[DFT-r2SCAN] CrPt4Ni3 [I4/mmm] (remark: doubtful): arithmetic mean of the Voigt and Reuss shear moduli = 103.8 GPa, Young's modulus (Voigt–Reuss–Hill average) = 269.4 GPa, elastic stiffness c11 = 329.1 GPa, elastic stiffness c12 = 183.1 GPa, elastic stiffness c13 = 168.2 GPa, elastic stiffness c33 = 310.2 GPa
[DFT-PBEsol] tetragonal HgAl2Te4 [P-42m, No. 111]: arithmetic mean of the Voigt and Reuss shear moduli = 16.38 GPa, Young's modulus (Voigt–Reuss–Hill average) = 42.27 GPa, elastic stiffness c11 = 50.15 GPa, elastic stiffness c12 = 34.72 GPa, elastic stiffness c13 = 23.02 GPa
[MEAM (force field)] trigonal Fe7Ni2 [P-31m, No. 162]: arithmetic mean of the Voigt and Reuss shear moduli = 50.75 GPa, Young's modulus (Voigt–Reuss–Hill average) = 138.8 GPa, elastic stiffness c11 = 268.4 GPa, elastic stiffness c12 = 138.4 GPa, elastic stiffness c13 = 117.5 GPa, elastic stiffness c33 = 283.1 GPa
[MACE-MPA-0 (machine-learned potential)] orthorhombic Hf3Zr2In3 [Immm, No. 71], same cell size and shape as Hf3Ti2In3: arithmetic mean of the Voigt and Reuss shear moduli = 54.36 GPa, Young's modulus (Voigt–Reuss–Hill average) = 145.1 GPa, Poisson's ratio (Hill) = 0.335, longitudinal sound velocity v_l (polycrystalline) = 4.528 km/s, isotropic aggregate V_S = 2.257 km/s, Debye temperature Θ_D from the average sound velocity = 274.8 K
[PET-OMAD-S+D3(BJ) (machine-learned potential)] rhombohedral Bi2Sb2S3 [R-3m, No. 166]: arithmetic mean of the Voigt and Reuss shear moduli = 21.73 GPa, Young's modulus (Voigt–Reuss–Hill average) = 56.99 GPa, elastic stiffness c11 = 85.80 GPa, elastic stiffness c12 = 34.65 GPa, elastic stiffness c13 = 41.18 GPa, elastic stiffness c33 = 55.86 GPa
[MACE-MPA-0 (machine-learned potential)] tetragonal Ta4TiCrFe2 [P4/mmm, No. 123]: arithmetic mean of the Voigt and Reuss shear moduli = 83.03 GPa, Young's modulus (Voigt–Reuss–Hill average) = 221.9 GPa, elastic stiffness c11 = 357.6 GPa, elastic stiffness c12 = 142.3 GPa, elastic stiffness c13 = 170.7 GPa, elastic stiffness c33 = 352.5 GPa
[PET-OMat-S (machine-learned potential)] RbFeF6 [R-3], on the lattice of KFeF6: arithmetic mean of the Voigt and Reuss shear moduli = 9.88 GPa, Young's modulus (Voigt–Reuss–Hill average) = 26.18 GPa, elastic stiffness c11 = 44.30 GPa, elastic stiffness c12 = 18.29 GPa, elastic stiffness c13 = 10.83 GPa, elastic stiffness c33 = 55.52 GPa
[SevenNet-0 (machine-learned potential)] ZnPtF6 [R-3]: arithmetic mean of the Voigt and Reuss shear moduli = 20.01 GPa, Young's modulus (Voigt–Reuss–Hill average) = 50.08 GPa, Poisson's ratio (Hill) = 0.252, longitudinal sound velocity v_l (polycrystalline) = 3.207 km/s, isotropic aggregate V_S = 1.848 km/s, Debye temperature Θ_D from the average sound velocity = 258.1 K
[MACE-MPA-0 (machine-learned potential)] rhombohedral Fe2Co4Pd [R3m, No. 160]: arithmetic mean of the Voigt and Reuss shear moduli = 58.43 GPa, Young's modulus (Voigt–Reuss–Hill average) = 157.3 GPa, elastic stiffness c11 = 300.3 GPa, elastic stiffness c12 = 131.0 GPa, elastic stiffness c13 = 95.48 GPa, elastic stiffness c33 = 294.4 GPa
[PET-OMAD-S (machine-learned potential)] WRu6 [Immm]: arithmetic mean of the Voigt and Reuss shear moduli = 134.0 GPa, Young's modulus (Voigt–Reuss–Hill average) = 351.5 GPa, Poisson's ratio (Hill) = 0.311, longitudinal sound velocity v_l (polycrystalline) = 6.015 km/s, isotropic aggregate V_S = 3.148 km/s, Debye temperature Θ_D from the average sound velocity = 436.4 K
[MACE-MPA-0 (machine-learned potential)] cubic Y6In2N [Fm-3m, No. 225]: arithmetic mean of the Voigt and Reuss shear moduli = 34.92 GPa, Young's modulus (Voigt–Reuss–Hill average) = 87.87 GPa, elastic stiffness c11 = 94.04 GPa, elastic stiffness c12 = 43.85 GPa, elastic stiffness c44 = 43.56 GPa, Poisson's ratio (Hill) = 0.258
[PET-OMat-S (machine-learned potential)] Sr4Li3Sn [Pmm2]: arithmetic mean of the Voigt and Reuss shear moduli = 8.16 GPa, Young's modulus (Voigt–Reuss–Hill average) = 20.96 GPa, Poisson's ratio (Hill) = 0.284, longitudinal sound velocity v_l (polycrystalline) = 3.146 km/s, isotropic aggregate V_S = 1.726 km/s, Debye temperature Θ_D from the average sound velocity = 171.7 K
[PET-OMAD-S (machine-learned potential)] cubic V3Ag [Pm-3m, No. 221]: arithmetic mean of the Voigt and Reuss shear moduli = 24.36 GPa, Young's modulus (Voigt–Reuss–Hill average) = 69.64 GPa, elastic stiffness c11 = 167.2 GPa, elastic stiffness c12 = 162.7 GPa, elastic stiffness c44 = 70.84 GPa, Poisson's ratio (Hill) = 0.429
[MACE-MPA-0 (machine-learned potential)] rhombohedral Sc4IrCoPt2 [R-3m, No. 166]: arithmetic mean of the Voigt and Reuss shear moduli = 45.54 GPa, Young's modulus (Voigt–Reuss–Hill average) = 123.2 GPa, elastic stiffness c11 = 210.2 GPa, elastic stiffness c12 = 112.1 GPa, elastic stiffness c13 = 98.70 GPa, elastic stiffness c33 = 219.8 GPa
[MACE-MPA-0 (machine-learned potential)] trigonal Mg6Pt2Ag [P-3m1, No. 164]: arithmetic mean of the Voigt and Reuss shear moduli = 20.14 GPa, Young's modulus (Voigt–Reuss–Hill average) = 55.17 GPa, elastic stiffness c11 = 118.4 GPa, elastic stiffness c12 = 66.43 GPa, elastic stiffness c13 = 35.24 GPa, elastic stiffness c33 = 125.4 GPa
[SevenNet-0 (machine-learned potential)] tetragonal Pb2LiCuS2F2 [P-4m2, No. 115]: arithmetic mean of the Voigt and Reuss shear moduli = 20.26 GPa, Young's modulus (Voigt–Reuss–Hill average) = 54.15 GPa, elastic stiffness c11 = 88.70 GPa, elastic stiffness c12 = 38.89 GPa, elastic stiffness c13 = 42.63 GPa, elastic stiffness c33 = 72.63 GPa
[PET-OMat-S (machine-learned potential)] V4AlGa [Cmmm]: arithmetic mean of the Voigt and Reuss shear moduli = 72.59 GPa, Young's modulus (Voigt–Reuss–Hill average) = 187.9 GPa, Poisson's ratio (Hill) = 0.294, longitudinal sound velocity v_l (polycrystalline) = 6.509 km/s, isotropic aggregate V_S = 3.513 km/s, Debye temperature Θ_D from the average sound velocity = 482.8 K
[MACE-MPA-0 (machine-learned potential)] rhombohedral NbSi4C5 [R3m, No. 160]: arithmetic mean of the Voigt and Reuss shear moduli = 102.2 GPa, Young's modulus (Voigt–Reuss–Hill average) = 257.8 GPa, elastic stiffness c11 = 345.0 GPa, elastic stiffness c12 = 115.2 GPa, elastic stiffness c13 = 85.41 GPa, elastic stiffness c33 = 356.1 GPa
[MACE-MPA-0 (machine-learned potential)] UFe2P2 [P4/nmm]: arithmetic mean of the Voigt and Reuss shear moduli = 71.89 GPa, Young's modulus (Voigt–Reuss–Hill average) = 189.5 GPa, elastic stiffness c11 = 275.5 GPa, elastic stiffness c12 = 103.1 GPa, elastic stiffness c13 = 130.0 GPa, elastic stiffness c33 = 286.7 GPa
[MACE-MPA-0 (machine-learned potential)] cubic RhCoHgAl [F-43m, No. 216]: arithmetic mean of the Voigt and Reuss shear moduli = 37.84 GPa, Young's modulus (Voigt–Reuss–Hill average) = 105.6 GPa, elastic stiffness c11 = 191.5 GPa, elastic stiffness c12 = 155.9 GPa, elastic stiffness c44 = 62.36 GPa, Poisson's ratio (Hill) = 0.395
[PET-OMat-S (machine-learned potential)] tetragonal Ta2CoCu [I4/mmm, No. 139]: arithmetic mean of the Voigt and Reuss shear moduli = 60.34 GPa, Young's modulus (Voigt–Reuss–Hill average) = 163.6 GPa, elastic stiffness c11 = 222.3 GPa, elastic stiffness c12 = 175.1 GPa, elastic stiffness c13 = 164.9 GPa, elastic stiffness c33 = 250.8 GPa
[DFT-PBEsol] Ca8Co [Fm-3m]: arithmetic mean of the Voigt and Reuss shear moduli = 9.53 GPa, Young's modulus (Voigt–Reuss–Hill average) = 24.49 GPa, elastic stiffness c11 = 25.99 GPa, elastic stiffness c12 = 15.39 GPa, elastic stiffness c44 = 14.12 GPa, Poisson's ratio (Hill) = 0.284
[SevenNet-l3i5 (machine-learned potential)] orthorhombic SrInGaO4 [Imma, No. 74]: arithmetic mean of the Voigt and Reuss shear moduli = 30.66 GPa, Young's modulus (Voigt–Reuss–Hill average) = 84.61 GPa, Poisson's ratio (Hill) = 0.380, longitudinal sound velocity v_l (polycrystalline) = 5.325 km/s, isotropic aggregate V_S = 2.343 km/s, Debye temperature Θ_D from the average sound velocity = 324.6 K
[PET-OMat-S (machine-learned potential)] tetragonal Co2WSi3 [P-4m2, No. 115]: arithmetic mean of the Voigt and Reuss shear moduli = 83.83 GPa, Young's modulus (Voigt–Reuss–Hill average) = 220.5 GPa, elastic stiffness c11 = 318.3 GPa, elastic stiffness c12 = 118.7 GPa, elastic stiffness c13 = 150.9 GPa, elastic stiffness c33 = 313.1 GPa
[DFT-PBEsol] orthorhombic Al2STe2 [Imm2, No. 44]: arithmetic mean of the Voigt and Reuss shear moduli = 16.81 GPa, Young's modulus (Voigt–Reuss–Hill average) = 41.14 GPa, Poisson's ratio (Hill) = 0.224, longitudinal sound velocity v_l (polycrystalline) = 3.444 km/s, isotropic aggregate V_S = 2.054 km/s
[EAM (force field)] rhombohedral TiMoCo10 [R-3, No. 148]: arithmetic mean of the Voigt and Reuss shear moduli = 39.94 GPa, Young's modulus (Voigt–Reuss–Hill average) = 110.6 GPa, elastic stiffness c11 = 216.4 GPa, elastic stiffness c12 = 162.2 GPa, elastic stiffness c13 = 99.65 GPa, elastic stiffness c33 = 286.2 GPa
[rVV10] portlandite CaH2O2: arithmetic mean of the Voigt and Reuss shear moduli = 23.28 GPa, Young's modulus (Voigt–Reuss–Hill average) = 58.75 GPa, elastic stiffness c11 = 107.2 GPa, elastic stiffness c12 = 35.11 GPa, elastic stiffness c13 = 15.64 GPa; vs measured: shear modulus 21.2 GPa (single crystal, Brillouin scattering), Young's modulus 38 GPa, C11 99.28 GPa (portlandite), C12 36.18 GPa (portlandite), C13 8.4 GPa (single crystal, Brillouin scattering)
[SevenNet-l3i5 (machine-learned potential)] tetragonal Ta3Cr2 [I4/mmm, No. 139]: arithmetic mean of the Voigt and Reuss shear moduli = 17.38 GPa, Young's modulus (Voigt–Reuss–Hill average) = 50.67 GPa, elastic stiffness c11 = 257.3 GPa, elastic stiffness c12 = 164.1 GPa, elastic stiffness c13 = 174.1 GPa, elastic stiffness c33 = 271.6 GPa
[MACE-MPA-0 (machine-learned potential)] tetragonal AlHfTaO6 [P4_2nm, No. 102]: arithmetic mean of the Voigt and Reuss shear moduli = 107.8 GPa, Young's modulus (Voigt–Reuss–Hill average) = 274.6 GPa, elastic stiffness c11 = 263.7 GPa, elastic stiffness c12 = 166.4 GPa, elastic stiffness c13 = 133.1 GPa, elastic stiffness c33 = 452.9 GPa
[MACE-MPA-0+D3(BJ) (machine-learned potential)] hexagonal TlGaSSe [P6_3mc, No. 186]: arithmetic mean of the Voigt and Reuss shear moduli = 12.29 GPa, Young's modulus (Voigt–Reuss–Hill average) = 32.26 GPa, elastic stiffness c11 = 58.63 GPa, elastic stiffness c12 = 20.48 GPa, elastic stiffness c13 = 14.07 GPa, elastic stiffness c33 = 46.37 GPa
[PET-OMat-S (machine-learned potential)] rhombohedral Li3NbS3Se [R3m, No. 160]: arithmetic mean of the Voigt and Reuss shear moduli = 6.38 GPa, Young's modulus (Voigt–Reuss–Hill average) = 15.97 GPa, elastic stiffness c11 = 18.82 GPa, elastic stiffness c12 = 5.18 GPa, elastic stiffness c13 = 8.64 GPa, elastic stiffness c33 = 14.35 GPa
[GFN1-xTB (tight binding)] monoclinic Pb5SnTe6 [C2/m, No. 12]: arithmetic mean of the Voigt and Reuss shear moduli = 52.04 GPa, Young's modulus (Voigt–Reuss–Hill average) = 132.6 GPa, Poisson's ratio (Hill) = 0.274, longitudinal sound velocity v_l (polycrystalline) = 4.282 km/s, isotropic aggregate V_S = 2.391 km/s, Debye temperature Θ_D from the average sound velocity = 257.4 K